Calculated properties

delafossite YCuO2 (R-3m); r2SCAN+U; phonon frequency with the largest IR intensity 326 cm⁻¹; integrated molar absorption coefficient of the strongest IR line 1444 km/mol per formula unit; total IR intensity per unit volume 37.17 km/mol per Å³; strongest IR peak intensity normalized to the sum of all IR intensities 63 %; frequency of the highest optical mode at q = 0 neglecting LO–TO splitting 667 cm⁻¹
PbV2O6 (C2/m); r2SCANh; heat of formation -2.29 eV atom⁻¹ [expt.: PbV2O6 (Pnma): formation enthalpy -1842 kJ/mol (room-temperature solution calorimetry)]